Zr$_{2}$Ga$_{3}$ (space group No. 43) was studied in r2SCAN+rVV10, for the best-conducting or the mean polarisation (remark: above a zero of ε1 at 0.95 eV that is too damped to count), where its E$_{pl}$ of the lowest plasmon mode (best-conducting or average polarization) equals 15.96 eV. Cu2CdGeSeS3 (space group No. 8) was studied in DFT-r2SCAN, where its phonon thermal conductivity κ$_{ph}$ in the direction where it is highest, from the Boltzmann equation with r2SCAN at 300 K equals 4.79 W/(m·K). SrYScTe$_{4}$ (space group No. 10) was studied in Boltzmann equation in r2SCAN, where its relative coherence contribution to the lattice thermal conductivity at 300 K (BTE, r2SCAN) equals 3.88 %, its r2SCAN Boltzmann-transport lattice thermal conductivity anisotropy (highest/lowest direction) at 300 K equals 1.96, its smallest principal value of the lattice thermal conductivity tensor at 300 K from the Boltzmann transport equation with r²SCAN equals 1.69 W/(m·K), its ⟨Γ/ω⟩ (phonon BTE, r2SCAN, 300 K) equals 1.74 % and its average lattice thermal conductivity at 300 K (r2SCAN) equals 2.73 W/(m·K). Ti$_{6}$SnSb (space group No. 200) (wavelength: 633, thickness: 10) was studied in DFT-PBEsol, where its smallest principal plasma frequency ħω_p equals 3.50 eV, its ratio of the second-largest to the largest principal plasma energy equals 1, its R(633 nm) equals 59 %, its quasi-static Q$_{LSPR}$ (−ε$_{1}$/ε$_{2}$) at 633 nm equals 0.43, its L* equals 75 and its a* equals 8. Within DFT-r2SCAN, ScHf2N3 (space group Immm) is found to have a reflectance contrast between polarisations at 633 nm of 3 points and an a* − b* of -43.7. Within DFT-r2SCAN, CaYCu$_{3}$ (space group No. 63) is found to have a mass density of 5.18 g/cm3, an E$_{compound}$ − E$_{competing}$ phases of 29 meV/atom, a cohesion energy of 3.74 eV/atom and a total DOS at the Fermi energy of 0.64 per eV per atom. Within DFT-r2SCAN, SrCuScTe$_{3}$ (space group No. 63) is found to have a volume per atom of 28.1 Å^3/atom. Experiment gives CaSiO3 (pseudo-wollastonite) a formation enthalpy of -377.4 kcal/mol. CaSiO$_{3}$ (space group No. 61) was studied in DFT-r2SCAN, where its formation energy per atom equals -3.23 eV/atom. When Sb2Te2Se (R-3m) is measured, the highest zone-centre phonon is 168 cm⁻¹ (rhombohedral tetradymite-type, 300 K, polarised micro-Raman). Within r2SCAN+rVV10, harmonic, tetradymite-type Sb$_{2}$Te$_{2}$Se (element: Sb) is found to have a lowest Γ-point optical phonon frequency (r2SCAN, negative if imaginary) of 44 1/cm, a highest q = 0 phonon frequency from the analytic part of the r2SCAN dynamical matrix of 184 1/cm, a lowest r2SCAN vibrational frequency among modes that double the unit cell (negative for an imaginary mode) of 16 1/cm, a max. imag. phonon freq. (r2SCAN, listed as negative, 0 if none) of 0 1/cm, a highest phonon frequency calculated with r2SCAN of 186 1/cm and a centre of gravity of the r²SCAN vibrational density of states of 95 1/cm. Within DFT-r2SCAN, the (131) surface of BiCu3O6 (space group Cmmm) (remark: perhaps lowered by a distortion) is found to have a surface energy per unit area of 0.54 J/m^2. Within r2SCAN+U, RaMn2O(AsO4)2 (space group C2) is found to have a formation energy per atom of -1.98 eV/atom. Within DFT-r2SCAN, Cu2BeSnTe4 (space group I-4) is found to have a κ$_{L}$ along a at 300 K (BTE, r2SCAN) of 8.71 W/(m·K), a κ$_{ph}$(300 K) parallel to b from the Peierls–Boltzmann equation at the r²SCAN level of 8.71 W/(m·K), a lattice thermal conductivity along [001] at 300 K obtained by solving the BTE with r2SCAN force constants of 7.74 W/(m·K), a Λ$_{50}$ at 300 K (phonon BTE, r2SCAN) of 108.4 nm, an isotope-pure κ$_{ph}$ at T = 300 K, averaged over directions (BTE, r2SCAN) of 8.59 W/(m·K) and a 4ph scattering rate Γ$_{4ph}$ normalised by the total rate for heat-carrying modes at 300 K (BTE with r2SCAN force constants) of 13.4 %.